First-principles data

Crystal, Space group, System, Theory, Remark, Result, measured
orthorhombic ordered AlSe0.5S0.5, #31, "neutral Se antisite on the S site, 32-atom simulation cell", HSE06 hybrid DFT, -, calculated maximum bandgap in the neighbourhood of the Fermi energy 2.510 eV; calculated energy gap between occupied and unoccupied states 2.510 eV, -
triclinic Si, #2, "neutral interstitial Li atom, 32 atoms per supercell, pure elements as reference", RPBE, doubtful: it includes the strain energy of another functional's geometry, formation energy 0.1 eV, -
In5PAs4, R3m, "(11-20) surface, 8.6 Å film", WC, -, EA 3.9 eV, -
B-phase VO2, -, "(0 0 1)-oriented surface, 6.2 Å thick film", revPBE, -, total magnetic moment per atom 0.3 Bohr magnetons per atom, -
fluorite-type NiSi2, -, "Co-on-Ni substitution, doped with 25% cobalt", GGA-PBEsol, -, lattice parameter a 5.354 Å; average distance from the dopant site to its 8 nearest neighbors 2.301 Å; volume change per atom -2.002 %, -
tetragonal NiPdGe, #129, "(1 0 0)-oriented surface, 5.5 Å thick film", GGA-PBE, -, calculated electronic band gap 0.0 eV, -
triclinic Y3Na3Se2S4, #2, -, r2SCAN meta-GGA, -, mass per unit volume 3.640 g/cm^3; average nearest-neighbor distance ⟨d_NN⟩ 2.799 Å; lattice parameter a 6.974 Å; b 6.976 Å; lattice parameter c 7.118 Å; mean interatomic distance between sulfur and its 6 nearest neighbouring atoms 2.856 Å, -
tetragonal ordered CdS0.5Se0.5, #115, -, r2SCAN meta-GGA, -, lattice parameter a 4.247 Å; lattice parameter c 6.003 Å, -
Si2Ge2H, -, "sheet, with Br for the outermost H", HSE06@PBE, -, calculated electronic band gap 1.1 eV, -
trigonal Ge, #164, "substitutional Sn impurity, substitution level 1/36", PET-OMat-S (machine-learned potential), -, substitutional energy 0.2 eV, -
tetragonal SnCe2SiO8, #119, -, GGA-PBE, -, enthalpy of formation -2.7 eV per atom, -
1T-NbS2, -, "neutral interstitial H atom, biaxially strained by +1% in the (0001) plane, supercell of 27 atoms, niobium-rich", PET-OMAD-S (machine-learned potential), doubtful: it includes the strain energy of another functional's geometry, formation energy -0.1 eV, -
orthorhombic GeHf2O6, #21, "N-on-O substitution (next to 2 Hf), doped with 16.7% nitrogen", GGA-PBE, -, calculated maximum bandgap in the neighbourhood of the Fermi energy 2.930 eV; calculated energy gap between occupied and unoccupied states 0.000 eV, -
ZnI2, -, "Br-on-I substitution in a sheet, substitution level 1/24", HSE06 hybrid DFT, -, EA 2.9 eV, -
Mo, -, -, r2SCAN meta-GGA, -, density of electronic states g(E) within roughly 0.2 eV on either side of the Fermi level 0.565 states/eV per atom; ⟨v_F⟩ 8.360 10⁵ m/s, -
orthorhombic PdTiSi2, #31, -, optB88-vdW, -, density of electronic states g(E) within roughly 0.2 eV on either side of the Fermi level 0.438 states/eV per atom, -
epsilon-Cu3Sn, Pmmn, "(100) surface, 6.3 Å film", PW91, -, density of electronic states g(E) within roughly 0.2 eV on either side of the Fermi level 0.366 states/eV per atom, -
monoclinic GaIn3Se3S, #8, -, DFT-LDA, doubtful: it includes the strain energy of another functional's geometry, enthalpy of formation -0.5 eV per atom, -
orthorhombic CsCNS, #62, "(1 0 0)-oriented surface, 7.9 Å thick film", MACE-MPA-0+D3(BJ) (machine-learned potential), -, surface energy per unit area 0.3 J/m2, -
monoclinic NbYO4, #13, "(0 0 1)-oriented surface, 10.5 Å thick film", BLYP, doubtful: it includes the strain energy of another functional's geometry, surface energy per unit area 0.6 J/m2, -
MnPtSb, F-43m, -, GGA-PBE, -, mean atomic volume 20 Å³ per atom, volume = 19.96 Å³/atom (diffraction)
SnGeSb4Te8, Cm, -, r2SCAN+rVV10, doubtful: it includes the strain energy of another functional's geometry, enthalpy of formation -0.1 eV per atom, -
trigonal NiPdCo, #156, "(11-20)-oriented surface, 6.5 Å thick film", RPBE, -, total magnetic moment per atom 1.0 Bohr magnetons per atom, -
orthorhombic AgLi2Sb, #63, "Te-on-Sb substitution, substitution level 1/8", GGA-PBE, -, substitutional energy -0.4 eV, -
NiSbS, P213, "Se substituting for S, 1 in 8", optB88-vdW, doubtful: it includes the strain energy of another functional's geometry, substitutional energy 0.5 eV, -
Cd4Hg2SSe5, P3m1, "neutral Se-on-Hg antisite (next to 1 S and 3 Se), 36-atom cell, from the pure elements", GGA-PBE, -, formation energy 1.6 eV, -
Ti2S2TeSe, -, 2D sheet, GGA-PBEsol, doubtful: the cell and its end members may not have kept one structure, mixing enthalpy ΔH_mix with respect to TiSSe and TiSTe in the same 2D structure -9.944 meV per atom, -
hexagonal HfSTe, #186, "2D sheet, thickness 1 layer", PBE+D3(BJ), -, EA 5.2 eV, -
orthorhombic SeO2, #26, "N-on-O substitution (site 1 of 3), substitution level 1/16", PBE+D3, -, M_tot per cell 1 μ_B; maximum atom-resolved spin moment 0.821 μ_B, -
L11 CuNi, -, -, GGA-PBE, -, mean atomic volume 11 Å³ per atom, -
rhombohedral Bi2MnTe4, #166, "2D sheet, thickness 1 layer", rSCAN, -, EA 4.0 eV, -
orthorhombic ZnHgCdSe3, #44, "neutral Zn monovacancy, 30-atom simulation cell", GGA-PBEsol, -, mean radial displacement of the defect's first coordination shell (positive outward) -0.093 Å; maximum atomic displacement in the host lattice 0.119 Å, -